Simulation summary

According to HSE, Cd₂AsP (Pca2₁) has a volume per atom of 22.8 A^3/atom. At the r2SCAN+U level, AlVO4 (Cmm2) shows a volume per atom of 9.4 A^3/atom. At the r2SCAN+rVV10 level, Be₃MgTe₄ (Pm) shows a volume per atom of 24.9 A^3/atom. At the HSE level, K10Mg4Ge4S17 (P-4b2) shows a volume per atom of 28.2 A^3/atom. At the r²SCAN level, Be₂Ge₃O₈ (C2/m) shows a volume per atom of 8.8 A^3/atom. According to r²SCAN, SnOF₂ (C2/c) has a volume per atom of 13.6 A^3/atom. According to r²SCAN, CaGa6As6 (R-3m) has a volume per atom of 22.9 A^3/atom. At the r²SCAN level, Ge₂As₂S₇ (P2₁/c) shows a volume per atom of 28.8 A^3/atom. At the r²SCAN level, PtCs₄ (Cmcm) shows a volume per atom of 79.6 A^3/atom. As measured, InVO4 (Cmcm) has a volume of 13.53 Å³/atom (diffraction). At the r2SCAN+U level, InVO4 (P21/m) shows a volume per atom of 12.7 A^3/atom. As measured, AgF (Fm-3m) has a volume of 14.89 Å³/atom (diffraction). At the HSEsol level, rock-salt AgF shows a volume per atom of 14.7 A^3/atom. According to r2SCAN+rVV10, SiPF₇ (P1) has a volume per atom of 14.7 A^3/atom. Experiment gives Zn2SiO4 (R-3) a volume of 12.42 Å³/atom (diffraction). At the r²SCAN level, Zn₂SiO₄ phase II shows a volume per atom of 11.3 A^3/atom. At the r²SCAN level, GeSi₇As₆ (C2/m) shows a volume per atom of 24.4 A^3/atom. At the r²SCAN level, Sn₄PtCo (P4/mmm) shows a volume per atom of 21.0 A^3/atom. According to r²SCAN, ZrSc₄P₅ (P6₃/mmc) has a volume per atom of 18.7 A^3/atom.